First-principles data

PBE+rVV10L gives ZnSn3O4 (space group P4mm) a calculated energy band gap of 0.99 eV. optB88-vdW gives tetragonal ZnCu2Ni (space group P4/mmm, tetragonal) (P = 6 GPa) a density of states within about 0.2 eV of the Fermi energy of 0.273 states/eV per atom and a mean Fermi velocity ⟨vF⟩ of 6.456 10⁵ m/s. DFT-PBE predicts that Hf2Zr2C3N (space group R-3m) (-1.2% biaxial strain in the (0001) plane) has a mean atomic volume of 12.5 A^3/atom. GW (G₀W₀@PBE) gives CsBr (space group Pm-3m) (on the lattice of CsI) a calculated smallest valence-to-conduction band gap at the same k-point of 6.156 eV. In experiments on unstrained CsBr (CsCl type, Pm-3m), the band gap is 7.3 eV (mostly low-temperature values). r²SCAN+D3(BJ) predicts that orthorhombic AgSe2NbO7 (space group Cmcm, orthorhombic) has an E_f of -1.40 eV per atom. MACE-MPA-0 (machine-learned potential) predicts that triclinic TaSbO5 (space group P1, triclinic) (P1 ordering, 67% unlike pairs) has an E_f of -2.22 eV per atom. DFT-PBE gives rhombohedral VTiC (space group R3m, rhombohedral) a D_calc of 5.072 g/cm³, an average nearest-neighbor distance ⟨dNN⟩ of 2.049 Å, a lattice constant a of 3.013 Å, a unit-cell parameter c of 13.84 Å and a mean bond length between the V site and its 3 nearest neighbours of 2.016 Å. DFT-r2SCAN gives hcp Li (space group P63/mmc, hexagonal) a density of states within about 0.2 eV of the Fermi energy of 0.454 states/eV per atom. DFT-PBEsol gives cubic AlTiY2O6 (space group Fm-3m, cubic) (remark: doubtful: it includes the strain energy of another functional's geometry) an E_f of -3.18 eV per atom. r²SCANh gives SrZrO3 (space group P4mm) (at 5 GPa) (remark: doubtful: it includes the strain energy of another functional's geometry) an enthalpy relative to the Pm-3m phase of 0.33 meV/atom. PET-OMAD-S (machine-learned potential) gives monoclinic Nb2TaN3 (space group Cm, monoclinic) (biaxial ε∥ = -1.6%, (001) plane) a strain energy of 11.16 meV/atom and an average of the two in-plane principal stresses (tension taken as positive) of -10.71 GPa. DFT-PBE gives monoclinic ordered Si0.5Ge0.5 (space group Cm, monoclinic) (biaxial ε∥ = -0.8%, (010) plane) a strain energy of 1.582 meV/atom and an average of the two in-plane principal stresses (tension taken as positive) of -1.419 GPa. DFT-PBEsol gives hexagonal Cu10HfSr (space group P6/mmm, hexagonal) (remark: without LO-TO splitting) a top zone-centre optical mode of 314 1/cm. MACE-MPA-0 (machine-learned potential) gives cubic GaV6Ge (space group Pm-3, cubic) (biaxial ε∥ = +1%, (001) plane) a strain energy of 1.192 meV/atom and an average of the two in-plane principal stresses (tension taken as positive) of 1.540 GPa. DFT-PBEsol gives orthorhombic Ru4LaGdSi4 (space group Cmmm, orthorhombic) (biaxial ε∥ = -0.5%, (010) plane) a lattice constant a of 5.876 Å, a b-axis length of 9.725 Å, a unit-cell parameter c of 5.874 Å, a D_calc of 8.043 g/cm³, an average nearest-neighbor distance ⟨dNN⟩ of 2.530 Å and a minimum distance from Ru to its nearest neighbors of 2.361 Å. DFT-PBE predicts that O3-ScNaO2 (biaxial ε∥ = +3%, (0001) plane) has a calculated energy band gap of 4.02 eV. PET-OMAD-S (machine-learned potential) gives tetragonal Sn4Au3InCu4 (space group P4mm, tetragonal) an E_f of -0.07 eV per atom. rigid-ion Morse (force field) predicts that monoclinic ordered Ge0.75Si0.25O2 (space group P2/m, monoclinic) (-1.6% uniaxial deformation along [001]) has a mean atomic volume of 9.1 A^3/atom. DFT-PBEsol predicts that trigonal AlSc2N3 (space group P-3m1, trigonal) (-1.6% uniaxial deformation along [0001]) has a mean atomic volume of 10.1 A^3/atom. DFT-r2SCAN predicts that orthorhombic perovskite SnCdO3 (+0.75% uniaxial deformation along [010]) has a calculated smallest valence-to-conduction band gap at the same k-point of 1.534 eV. In experiments on unstrained SnCdO3 (Pnma), the optical gap is 3.0 eV (at an unstated temperature). DFT-PBE gives Mn2STe (space group P3m1) a maximum site-projected spin moment of 3.929 μB. DFT-PBE predicts that monoclinic V3ZrO8 (space group C2/m, monoclinic) (-1% uniaxial deformation along [010]) has a net magnetization of 0.25 μB per atom. DFT-PBE predicts that orthorhombic MoWTaTi (space group Cmm2, orthorhombic) has a density of states within about 0.2 eV of the Fermi energy of 1.117 states/eV per atom. DFT-PBE predicts that hexagonal Co3Fe (space group P-6m2, hexagonal) has a lattice constant a of 2.503 Å, a unit-cell parameter c of 8.168 Å, a D_calc of 8.718 g/cm³ and an average nearest-neighbor distance ⟨dNN⟩ of 2.477 Å. GFN1-xTB (tight binding) predicts that monoclinic NiPtCo2Si4 (space group Pm, monoclinic) (biaxial ε∥ = +2%, (010) plane) (remark: doubtful: it relaxed to a cell whose proportions differ from the given one's by over 8%) has a strain energy of 5.103 meV/atom and an average of the two in-plane principal stresses (tension taken as positive) of 3.072 GPa. optB86b-vdW predicts that orthorhombic CaS3 (space group Pmm2, orthorhombic) (P = 1 GPa) has a calculated energy band gap of 0.00 eV. rev-vdW-DF2 gives trigonal Sn2NbS6 (space group P-3m1, trigonal) a D_calc of 4.461 g/cm³, an average nearest-neighbor distance ⟨dNN⟩ of 2.551 Å, a lattice constant a of 3.578 Å, a unit-cell parameter c of 17.54 Å and a mean bond length between the Nb site and its 6 nearest neighbours of 2.524 Å. PBE0@PBE predicts that a two-dimensional crystal of ZnPbTe2 (biaxial strain ε∥ = +1%) has a calculated smallest valence-to-conduction band gap at the same k-point of 2.376 eV. DFT-PBE gives cubic TiSi (space group Fm-3m, cubic) a D_calc of 3.822 g/cm³, an average nearest-neighbor distance ⟨dNN⟩ of 2.546 Å, a lattice constant a of 5.092 Å and a mean bond length between the Si site and its 6 nearest neighbours of 2.546 Å. As measured, TiSi (orthorhombic, Pnma) has a density of 4.34 g/cm³ (printed as specific gravity). DFT-PBEsol gives SrReH9 (space group P63/mmc) an average electron effective mass of 1.46 m₀. PBE+D3(BJ) predicts that rhombohedral BiZn2Br (space group R3m, rhombohedral) has an E_f of -0.10 eV per atom. DFT (LDA) predicts that rhombohedral AlInO3 (space group R-3c, rhombohedral) has a calculated smallest valence-to-conduction band gap at the same k-point of 2.338 eV.